According to r2SCAN+rVV10, LiNa₂SbSe₃ (space group P2₁3) has a volume of 24.3 Å³ per atom.
Experimentally, AgCl (Fm-3m) has a volume of 21.33 Å³/atom (diffraction). According to r2SCAN, rock salt AgCl has a volume of 21.3 Å³ per atom.
At the r2SCAN level, ScCdCsSe₃ (space group Cmcm) shows a volume of 30.1 Å³ per atom.
According to r2SCAN, CaBa₂Cl₆ (space group P-62m) has a volume of 26.8 Å³ per atom.